Task: estimate the hybrid DFT (HSE06) result for PdCd₇Hg₈O₁₆ (space group P2₁/c) (nonmagnetic calculation).
Answer: ΔH_f -0.63 eV atom⁻¹

Task: estimate the the study of adsorption in HSE06 (starting from r2SCAN+rVV10's structures) result for the (221) surface of Mg4HfTi3N8 (space group C2/m).
Answer: E_ads of CO (HSE06) -0.70 eV

Q: What does DFT (r2SCAN) give for Hf₇Sc₂N₁₀ (space group C2/m)?
A: The K_0 is 235 GPa.

Task: estimate the DFT (r2SCAN) result for Sn₇PbSr₈K₈HBr₂Cl₃₆F (space group P1).
Answer: K_0 23 GPa

Task: estimate the DFT (r2SCAN) result for PdNiSr₂B₂N₂ (space group Pccm).
Answer: net magnetization 0.00 μB per atom

Task: estimate the DFT (r2SCAN) result for Y₇Li₃Ge₂S₈ (space group P1̄).
Answer: D_calc 3.95 g/cm^3, energy relative to competing phases 15 meV atom⁻¹ and cohesive energy per atom 5.20 eV atom⁻¹

Task: estimate the DFT (r2SCAN) result for NbTa₂CoBa₄O₁₂ (space group R3̄m).
Answer: D_calc 7.55 g/cm^3, energy relative to competing phases 46 meV atom⁻¹ and cohesive energy per atom 6.53 eV atom⁻¹

Task: estimate the r2SCAN+U+rVV10 result for alpha-quartz GeO2 (space group P3121).
Answer: atomic volume 13.2 Å³/atom
In experiments on GeO2 (P3121), the volume is 13.54 Å³/atom (298 K, diffraction).

Q: What does band alignment (HSE06, as a correction to r2SCAN+rVV10) give for VCu₃Te₂Se₂(110) surface (space group Cmm2) (against: TiO2)?
A: The electron barrier height Φ_e from rutile-phase TiO₂ at the lowest-energy face calculated with HSE06 is 1.59 eV, the energy barrier for hole transfer from rutile-phase TiO₂ calculated with HSE06 is -3.77 eV and the lower of the electron and hole barriers from rutile TiO₂ at the HSE06 level is -3.77 eV.

Task: estimate the DFT (PBEsol) result for Cu₁₆Mg₆Si₇ (space group Fm3̄m).
Answer: modulus of elasticity in shear 64 GPa and E 163 GPa

Task: estimate the G0W0 from r2SCAN, before the exciton result for Ca₂Li₂IF₅ (space group P4/nmm).
Answer: theoretical G0W0 band gap without excitonic effects 6.91 eV

Task: estimate the DFT (r2SCAN) result for Al₃Be₃Dy₄As₉(0001) surface (space group P3̄m1).
Answer: surface energy σ 0.75 J m⁻²

Q: What does DFT (r2SCAN) give for Zr₃Tl₄O₁₂ (space group P1̄)?
A: The theoretical E_gap is 1.74 eV.

Task: estimate the HSEsol result for W8Sb16O47S (space group P1).
Answer: theoretical E_gap 1.98 eV

Task: estimate the hybrid DFT (HSE06) result for YGaO3 (space group Pna21) (no spin).
Answer: theoretical E_gap 4.85 eV

Task: estimate the r2SCAN+rVV10 result for Ge₄TeSe₃ (space group R3m).
Answer: ΔH_f -0.13 eV atom⁻¹